At the DFT (r2SCAN) level, Co1 Ga5 La1 Ni1 (Imm2) shows a density of 7.469 g/cm³, a nearest-neighbor distance averaged over all atoms of 2.438 Å, an a of 4.015 Å, a unit-cell parameter b of 6.861 Å, a unit cell dimension c of 9.768 Å and a mean bond length at the Co site for 7-fold coordination of 2.417 Å.

At the rVV10 level, ordered W0.6Mo0.4S2 (Cm) shows a harmonic average of the effective mass of holes over crystal directions of 0.705 m0, a VRH shear modulus G of 37.44 GPa, a Hill Young's modulus EH of 92.65 GPa and a νH of 0.237.

In the lab, Fe3Ge (Pm-3m) shows an ordered moment of 2.2 μB (for Fe, by magnetisation measurements). According to DFT (r2SCAN), L12 Fe3Ge has a near-Fermi-level density of states (DOS, window half-width ≈ 0.4 eV) of 0.452 states/eV per atom, a spin polarization around the Fermi energy of -5.41 % and a largest atomic spin magnetic moment of 2.745 μB.

According to DFT (PBEsol), Hg8 S3 Se6 Te3 Zn4 (Cm) has an E_mix (ref. Hg4Zn2Se3Te3 and Hg4Zn2Se3S3, both P3m1) of 3.162 meV/atom.

At the MGGAC level, a (101) surface slab of Ag4 Ru1 Y5 (~10 Å thick, indexed on the ordered crystal's axes) shows a calculated VBM–CBM gap of 0.0 eV.

According to DFT (r2SCAN), a neutral S vacancy (site 4 of 4) in CdZn7S6Te2 (Cm) (32-atom cell, from the pure elements) has a defect formation energy of 4.1 eV.

At the DFT (PBEsol) level, Ag2 I6 Tc1 (R-3) shows a near-Fermi-level density of states (DOS, window half-width ≈ 0.4 eV) of 0.839 states/eV per atom.

At the PET-OMat-S (machine-learned potential) level, ordered CaPb2Te1.5Se1.5 (Pmmm) shows an E_f of -0.9 eV atom⁻¹.

When CdTe (F-43m) is measured, the band gap is 1.56 eV (0 K). According to DFT (PBEsol), cadmium telluride (CdTe) has a calculated largest gap near EF of 0.675 eV and a calculated energy separation between the highest filled and lowest empty states of 0.675 eV.

At the rMS-RPBEl level, ordered ScSe0.8S0.2 (I4/m) (remark: doubtful: it includes the strain energy of another functional's geometry) shows an E_f of -1.6 eV atom⁻¹.

At the WC level, chalcopyrite Ga0.5Al0.5As (110) (t_film = 10.0 Å) (remark: doubtful: it includes the strain energy of another functional's geometry) shows a surface energy of 0.8 J/m^2.

According to DFT (PBEsol), Al2 La1 Y4 (11-20) (R-3m) (t_film = 8.0 Å) has a surface energy of 1.1 J/m^2.

Experimentally, bulk Gd2O2S (P-3m1) has an optical gap of 4.6 eV (roughly, at an unstated temperature). According to hybrid DFT (HSE06), hexagonal gadox (11-20) (P-3m1) (t_film = 3.8 Å) has a calculated VBM–CBM gap of 3.6 eV.

At the PBEsol+DMFT level, Al1 As1 Ni5 (P4/mmm) shows a largest persistent d-electron local moment in the paramagnet of 0.039 μB, a largest instantaneous d-shell magnetic moment of 0.990 μB and a quasiparticle mass enhancement 1/Z of 1.346.

At the DFT (r2SCAN) level, Cs2 Mn1 Sn1 Te4 (001) (Fddd) (t_film = 12.7 Å) shows an electron affinity (EA) of 3.3 eV.

According to DFT (r2SCAN), the neutral point defect O_i in Au1 Si1 Y1 (Pnma) (supercell of 24 atoms) has a near-Fermi-level density of states (DOS, window half-width ≈ 0.4 eV) of 0.311 states/eV per atom.

According to DFT (PBEsol), Ni1 Rh3 (Pm-3m) has a near-Fermi-level density of states (DOS, window half-width ≈ 0.4 eV) of 1.463 states/eV per atom, a spin polarization around the Fermi energy of -6.27 % and a largest atomic spin magnetic moment of 0.810 μB.

At the BEEF-vdW level, In1 Ni1 Ru1 Zr1 (110) (F-43m) (t_film = 9.0 Å) shows a work function φ of 4.2 eV.

At the DFT (r2SCAN) level, the neutral point defect V_Mn in C6 Mn2 N6 Ru1 (P-31m) (pure-element reservoirs, 30-atom supercell) shows a defect formation energy of 3.9 eV.

According to DFT (r2SCAN), the point defect Fe_Pt in Cs2 H4 Pt1 (P42/mnm) (1 of 4 replaced) has an energy of substitution of 2.9 eV.

According to hybrid DFT (HSE06), V substituting for Ti in TiS (P63/mmc) (1 in 18) has an energy of substitution of 1.1 eV.

According to DFT (PBEsol), ordered GaP0.5Sb0.5 (I-42d) has an E_f of -0.2 eV atom⁻¹.

At the DFT (r2SCAN) level, Pd1 Rh1 Se3 (10-10) (R-3) (t_film = 7.3 Å) shows a near-Fermi-level density of states (DOS, window half-width ≈ 0.2 eV) of 0.533 states/eV per atom.

According to DFT (r2SCAN), the point defect Ru_V in A15 V3Pd (1 of 24 replaced) has an energy of substitution of -0.2 eV.